Calculated properties

When GaBAs2 [I-42d] is calculated with LDA, the calculated widest DOS gap near the Fermi level EF is 0.865 eV and the calculated HOMO-LUMO energy gap ΔEHL is 0.865 eV.
We ran LDA on Ca2CdAsSb [#36] and found that its calculated widest DOS gap near the Fermi level EF is 0.588 eV and its calculated HOMO-LUMO energy gap ΔEHL is 0.588 eV.
We ran HSE06 on Ge incorporated on the Ga sublattice (Ge_Ga) in GaAl5As6 [#115] (1 out of 4) and found that its calculated widest DOS gap near the Fermi level EF is 1.223 eV and its calculated HOMO-LUMO energy gap ΔEHL is 0.000 eV.
When W3MoS6Se2 [#187] is calculated with HSEsol, the calculated widest DOS gap near the Fermi level EF is 0.574 eV and the calculated HOMO-LUMO energy gap ΔEHL is 0.574 eV.
We ran M05 on Ta2VO6 [#162] and found that its calculated widest DOS gap near the Fermi level EF is 2.856 eV, its calculated HOMO-LUMO energy gap ΔEHL is 2.856 eV and its largest single-site spin moment (m_max) is 2.560 μ_B.
We ran GAM on Rh incorporated on the Mg sublattice (Rh_Mg) in MgC2 (magnesium acetylide) [#136] (1 out of 16) and found that its calculated widest DOS gap near the Fermi level EF is 1.099 eV and its calculated HOMO-LUMO energy gap ΔEHL is 1.099 eV.
Experimentally, undoped Bi4Si3O12 (I-43d) has an optical gap of 4.35 eV (single crystal, transmission cut-off wavelength). We ran HSE06 on Cd incorporated on the Si sublattice (Cd_Si) in eulytine (bismuth orthosilicate) (1 out of 6) and found that its calculated widest DOS gap near the Fermi level EF is 4.184 eV, its calculated HOMO-LUMO energy gap ΔEHL is 0.359 eV, its net μ_spin per cell is 2 μ_B and its largest single-site spin moment (m_max) is 0.160 μ_B.
In experiments on Bi4Ge3O12 (I-43d), the band gap is 4.1 eV (eulytite, 298 K, approximate value). When BGO (BGO) is calculated with r2SCAN+D3(BJ)-ATM, the calculated widest DOS gap near the Fermi level EF is 4.206 eV and the calculated HOMO-LUMO energy gap ΔEHL is 4.206 eV.